First-principles data

1. Sr2HfPbO6 (space group P4/mmm): PBE V/N 15.0 A^3/atom
2. LaNi₂Si₃ (space group P6/mmm), +1.6% (0001) biaxial strain: PBEsol V/N 15.2 A^3/atom
3. antifluorite lithium selenide (space group Fm3̄m): PBE V/N 18.0 A^3/atom; vs experiment: volume = 18.05 Å³/atom (diffraction)
4. Sn₂Si₃Ge₅ (space group Cm), +2.4% (100) biaxial strain: GFN1-xTB (tight binding) V/N 25.5 A^3/atom
5. In₂GaAlS₆ (space group R3): SevenNet-0 (machine-learned potential) V/N 20.5 A^3/atom
6. BiVS₄ (space group P6̄m2), ferromagnetic (101̄0) planes stacked antiferromagnetically: PBE+D3(BJ) V/N 19.2 A^3/atom
7. HfSn₃O₈ (space group C222): PBEsol V/N 13.8 A^3/atom
8. Y₂InGaO₆ (space group P6̄m2): MACE-MPA-0 (machine-learned potential) V/N 13.7 A^3/atom
9. Ag₅CuSb₂ (space group Pmm2): PET-MAD-S 1.6 (machine-learned potential) V/N 18.7 A^3/atom
10. vanadium(V) oxide (space group C2/m): PBEsol V/N 12.5 A^3/atom; vs experiment: volume = 12.42 Å³/atom (diffraction)
11. ZrNb₂V₃N₆ (space group P3m1): PBE V/N 9.9 A^3/atom
12. Mg₃Zn₂O₅ (space group C2/m), -0.8% (001) biaxial strain: PBE V/N 9.7 A^3/atom
13. SiSn (space group R-3m): LDA V/N 26.2 A^3/atom
14. wurtzite zinc telluride (space group P6₃mc): r2SCAN V/N 28.6 A^3/atom; vs experiment: volume = 27.59 Å³/atom (diffraction)
15. TiGa (space group P4/nmm): SCAN V/N 16.1 A^3/atom
16. PdAu (space group I4/mmm): r2SCAN V/N 16.2 A^3/atom